[PET-OMat-S (machine-learned potential)] WMoSi4 (P2), +1% biaxial strain in the (001) plane: atomic volume = 14 Å³ per atom
[HSE06@PBE] Ge3SiO8 (Cmmm), +0.5% biaxial strain in the (001) plane: computed lowest direct bandgap = 4.221 eV
[r²SCAN] ScTeCl, nanosheet, +1% uniaxial strain along the shortest lattice vector: lattice parameter along the a axis = 4.524 Å, mean distance to the closest neighbouring atom = 2.455 Å, geometric thickness (center to center of the outermost atoms) = 5.951 Å, shortest Sc–X distance (X in the first shell) = 2.265 Å, maximum distance from Sc to its first-shell neighbors = 2.265 Å, transverse in-plane strain ε_trans = -0.671 %
[GGA-PBE] GaAlAsSb (Pmm2): ΔE_f = -0.3 eV/atom
[GGA-PBE] NbRuS4, nanosheet: mean distance to the closest neighbouring atom = 2.395 Å, geometric thickness (center to center of the outermost atoms) = 3.169 Å, lattice parameter along the a axis = 3.341 Å, lattice parameter b = 5.476 Å, average Ru-site bond length (6 nearest neighbors) = 2.389 Å
[GGA-PBEsol] spinel CoCr2O4 (Fd-3m), -0.8% biaxial strain in the (001) plane: computed bandgap = 0.0 eV [experiment: unstrained CoCr2O4 (Fd-3m): band gap = 2.5 eV (single crystal, 10 K, optical conductivity onset from reflectivity)]
[SevenNet-0 (machine-learned potential)] AlInAsSb (R3m, rhombohedral): atomic volume = 30 Å³ per atom
[GGA-PBEsol] HfTi2W3N6 (P3m1), +2% biaxial strain in the (0001) plane, other dimensions held: DOS within ~0.4 eV of E_F = 0.399 states/eV per atom, elastic strain energy = 17.76 meV per atom, average in-plane normal stress (+ tensile, − compressive) = 13.78 GPa
[GGA-PBEsol] HfGeO4 (Cmmm, orthorhombic), -1.6% equibiaxial strain in (010): maximum distance from Ge to its first-shell neighbors = 1.941 Å, strain component in the direction normal to (010) = 0.323 %
[SevenNet-0 (machine-learned potential)] VHf2 (P-6m2, hexagonal) (remark: without LO-TO splitting): highest optical phonon frequency at Γ = 130 cm⁻¹
[DFT-LDA] Al3GaIn2Sb6 (Cm, monoclinic): computed bandgap = 0.4 eV
[GGA-PBE] spinel CdGa2O4 (Fd-3m): lattice parameter along the a axis = 8.737 Å, mass density = 6.291 g/cc, mean distance to the closest neighbouring atom = 2.057 Å, shortest Ga–X distance (X in the first shell) = 2.040 Å, maximum distance from Ga to its first-shell neighbors = 2.040 Å [experiment: a = 8.57 Å (spinel), density = 6.62 g/cm³ (spinel, X-ray density)]
[r²SCAN] VTiNb2O8 (Cmm2, orthorhombic): DOS within ~0.4 eV of E_F = 0.328 states/eV per atom, spin polarisation near the Fermi level = 69.65 %, largest single-site spin moment (m_max) = 1.784 Bohr magnetons
[GGA-PBEsol] perovskite VSrO3: atomic volume = 11 Å³ per atom [experiment: volume = 11.32 Å³/atom (diffraction)]
[DFT-LDA] Al2Ga4N3As3 (P3m1, trigonal), -1% equibiaxial strain in (0001): atomic volume = 16 Å³ per atom
[r²SCAN] ZnB4Ge (Pmmm, orthorhombic), pressurized to 3 GPa: DOS within ~0.2 eV of E_F = 0.193 states/eV per atom